With hybrid DFT (HSE06), we obtain for Cu₂HgGeS₂Te₂ (Fmm2, no. 42) (+1.6% equibiaxial strain in (010)) a volume per atom of 25.0 Å3/atom.
Calculations on Ti₃Ag (Pm3̄n, no. 223) (-3% equibiaxial strain in (001)) with PET-OMat-S (machine-learned potential) yield a volume per atom of 16.3 Å3/atom. Experiment gives unstrained Ti3Ag (P4/mmm) a volume of 17.31 Å³/atom (diffraction).
With DFT-LDA, we obtain for SrCaSn3O8 (Cm) a volume per atom of 14.0 Å3/atom.
Calculations on Cu₂HgTiSSe₃ (Cm, no. 8) with CAM-B3LYP yield a volume per atom of 23.3 Å3/atom.